Calculated properties

formula, symmetry, theory, result, measured
Pd5ZnAl2, Pbam, r²SCAN+rVV10, D_calc 9.61 g/cc; energy relative to competing phases 20 meV/atom; cohesive energy E_c 4.67 eV per atom; DOS(E_F) 0.21 per eV per atom, -
KCuZrS₃, #63, DFT-r2SCAN, calculated energy gap 0.85 eV, "band gap = 1.4 eV (powder, diffuse reflectance)"